DFT results

According to MACE-MPA-0+D3(BJ) (machine-learned potential), TiSn2S5Se [P3m1] (+1.5% uniaxial strain parallel to [0001]) has an energy relative to the unstrained structure of 0.500 meV atom⁻¹ and an axial stress under uniaxial loading (tensile positive) of 0.483 GPa.
At the GGA-PBE level, La2Bi [I4/mmm] (under biaxial strain of +2.25% in the (001) plane) shows an electronic DOS in a window of about ±0.2 eV centered on the Fermi energy of 1.384 states/eV per atom.
Experimentally, AlSb (F-43m) has a Poisson's ratio of 0.268 (isotropic average of measured elastic constants), a longitudinal speed of sound of 4.85 km/s (298 K) and a transverse speed of sound of 2.84 km/s. Experimentally, AlSb (zinc blende, F-43m) has a microindentation hardness of 400 kgf/mm², or 3.92 GPa (20 g load, PMT-3 microhardness tester). According to GGA-PBE, wurtzite AlSb [P63mc] has a C33 of 105.5 GPa, a C44 of 23.15 GPa, a VRH Poisson's ratio of 0.260, an empirical Vickers hardness estimate of 4.300 GPa, a polycrystalline longitudinal sound velocity of 4.621 km s⁻¹ and an isotropic aggregate VS of 2.632 km s⁻¹.
According to GGA-PBE, TaC [P63mc] (started as P63mc (form 2)) (remark: doubtful: it includes the strain energy of another functional's geometry) has a relative energy E_rel (reference: P3m1 structure) of -1.81 meV atom⁻¹.